First-principles data

When Y6MoO12 (R-3) (+3% uniaxial strain along [11-20], other dimensions held) is calculated with HSE06, the calculated band gap is 3.69 eV.

When CuAg3Si2Se6 (P1) (at 1.5 GPa) is calculated with HSE06, the calculated band gap is 1.64 eV.

We ran HSE06 on double perovskite Cs2KAgF6 (remark: doubtful: a missing or small moment may come from starting with too little spin, or none) and found that its calculated band gap is 0.00 eV.

We ran TM on MoWS6 (P4cc) and found that its calculated band gap is 1.17 eV.

We ran r2SCAN on Zn2Y2Cu2As3P (Cm) (+2% biaxial strain in the (001) plane, other dimensions held) and found that its calculated band gap is 0.20 eV.

We ran HSE06+D3(BJ) on Sb2Se2Te (R3m) and found that its calculated band gap is 0.45 eV.

When LaTaO4 (Cmc21) (-3% biaxial strain in the (100) plane) is calculated with r2SCAN, the calculated band gap is 3.57 eV.

We ran B3LYP on CTe2 (carbon ditelluride) (Pa-3) (at 6 GPa) and found that its calculated band gap is 1.10 eV.

Experiment gives Ga0.8Al0.2N (alloy, wurtzite, P63mc) a band gap of 3.88 eV (film, 295 K, optical transmission). When ordered Ga0.8Al0.2N (Imm2) is calculated with HSE06, the calculated band gap is 3.40 eV.

We ran optB88-vdW on Sc3Pd2Ni (P4/mmm) (-1% uniaxial strain along [110]) and found that its calculated band gap is 0.00 eV.

Measurements on unstrained ZnSe (F-43m) find a band gap of 2.67 eV (300 K, direct). We ran WC on cubic zinc selenide (+4.5% uniaxial strain along [110]) and found that its calculated band gap is 0.94 eV.

When ordered Cd0.5Zn0.5Se0.75Te0.25 (Pm) is calculated with HSE06, the calculated band gap is 1.70 eV.